Calculated properties

omeiite (OsAs2) (Pnnm); r2SCAN meta-GGA; calculated band gap: 0.81 eV [expt.: optical gap = 0.9 eV (300 K, direct)]
PbBiFeTiO6 (Imm2), -0.5% biaxial strain in the (100) plane; MACE-MPA-0 (machine-learned potential); energy relative to the unstrained cell: 0.377 meV/atom; mean in-plane stress, positive in tension: -0.850 GPa
BaTiO2S (P4/mmm); DFT (PBEsol); elastic Debye temperature: 495.5 K
KCr3O8 (C2/m), -1% uniaxial strain along [001]; CHGNet 0.3.0 (machine-learned potential); volume: 15.8 Å³/atom [expt.: unstrained KCr3O8 (C2/m): volume = 14.85 Å³/atom (diffraction)]